DFT (r2SCAN) gives In_{Nb} in NbRh [P4/mmm] (25% In doping) an a-axis lattice constant of 2.902 Å, a unit-cell edge length c of 3.774 Å, a mean distance between the dopant and its 12 nearest neighbours of 2.826 Å and an atomic volume change ΔΩ/Ω0 of 1.617 %. optB88-vdW gives Ba3Mg2Zn [P4/mmm] a D(E) averaged from about 0.4 eV below to about 0.4 eV above EF of 0.957 states/eV per atom. HSE06+D3(BJ) predicts that Bi2OS2 [Cmme] has a theoretical largest eigenvalue gap in the neighborhood of the Fermi level of 1.281 eV and a theoretical occupied-unoccupied gap of 1.281 eV. Experimentally, Bi2OS2 (P4/nmm) has an optical gap of 0.99 eV (from a Tauc plot that assumes a direct transition, at an unstated temperature, by diffuse reflectance, on a powder). hybrid DFT (HSE06) predicts that the (101) facet of Ta4VMn5 [P4/mmm] (8.8-Å-thick slab) has a theoretical bandgap of 0.00 eV.